Fe₃Pt (R-3m, #166) by r2SCAN → V/N 13.1 Å^3/atom; vs lab value: Fe3Pt (Pm-3m): volume = 12.97 Å³/atom (diffraction)
Zr₂Cu₃Ga (Fmmm, #69) by r2SCAN → V/N 15.8 Å^3/atom
Ti₆MnFe (I4/mmm, #139) by r2SCAN → V/N 15.1 Å^3/atom
BaNiScTe₃ (C2/m, #12) by r2SCAN+rVV10 → V/N 28.5 Å^3/atom
TiMnFeSb (F-43m, #216) by r2SCAN → V/N 15.3 Å^3/atom
Ba2Mg4In3Sn (P-4m2) by r2SCAN → V/N 29.8 Å^3/atom
CsKPbF6 (P312) by r2SCAN → V/N 23.7 Å^3/atom
Pd₂Au₅Ga (Pbam, #55) by r2SCAN → V/N 16.6 Å^3/atom
MgAg2Ga6 (P6/mmm) by r2SCAN → V/N 17.8 Å^3/atom
Pb₃Bi₂S₆ (C2/m, #12) by r2SCAN+rVV10 → V/N 26.2 Å^3/atom; vs lab value: Pb3Bi2S6 (Cmcm): volume = 25.89 Å³/atom (diffraction)
Pd₂ZrTe₄ (Cmcm, #63) by r2SCAN → V/N 24.8 Å^3/atom
C₃₁H₃₄Co₃O₆P₃ (P1, #1) by r2SCAN+rVV10 → V/N 10.4 Å^3/atom
K₂BO₃ (P6₃/mmc, #194) by r2SCAN → V/N 17.2 Å^3/atom
C₁₄H₁₃ClCuN₂O₆ (P-1, #2) by r2SCAN+rVV10 → V/N 9.6 Å^3/atom
Lu₄Zr₃O₁₂ (P-1, #2) by r2SCAN → V/N 12.7 Å^3/atom
MgInVO₄ (P4₁, #76) by r2SCAN+U → V/N 11.7 Å^3/atom
ZrPt₉Sn₂ (P4/mmm, #123) by r2SCAN → V/N 16.3 Å^3/atom
BaSrZn (I4mm) by r2SCAN → V/N 40.7 Å^3/atom
Rh₄GeSb₃ (Pm, #6) by r2SCAN → V/N 17.8 Å^3/atom
C16H12BClN2 (P21) by r2SCAN+rVV10 → V/N 9.6 Å^3/atom
Y2CrN3 (Immm) by r2SCAN → V/N 12.9 Å^3/atom
Mg3CuZn8 (R3m) by r2SCAN → V/N 15.3 Å^3/atom
K₂AuAt (P2₁/m, #11) by r2SCAN+rVV10 → V/N 37.9 Å^3/atom
Mg2Zn3Ga8 (C2/m) by r2SCAN → V/N 18.4 Å^3/atom
Pd₈Ge₂Se (C2/m, #12) by r2SCAN → V/N 15.5 Å^3/atom
Tl₂ZnMnF₆ (Fm-3m, #225) by r2SCAN+U → V/N 14.6 Å^3/atom
Ba12Cu6Al (Im-3) by r2SCAN → V/N 39.5 Å^3/atom
NbWPt₆ (P-6m2, #187) by r2SCAN → V/N 15.5 Å^3/atom
CsPaP₂ (R-3m, #166) by r2SCAN+rVV10 → V/N 30.6 Å^3/atom
HoWC₂ (Pnma, #62) by r2SCAN → V/N 12.8 Å^3/atom
ordered ScMg₀.₅Zn₂.₅ (Amm2, #38) by r2SCAN → V/N 16.9 Å^3/atom
NaCoIO₆ (P312, #149) by r2SCAN → V/N 12.2 Å^3/atom